alpha-cristobalite silica, ε_[110] = +2%, uniaxial by GGA-PBE -> average high-frequency dielectric constant 2.195, direction-averaged n(0) 1.482, lowest Γ-point phonon frequency excluding acoustic modes (imaginary reported as negative) 27.67 cm^-1 [lab value: unstrained SiO2 (P43212): electronic permittivity 2.202 (along c); unstrained SiO2 (α-cristobalite, P41212): refractive index 1.484 (at 589.2 nm)]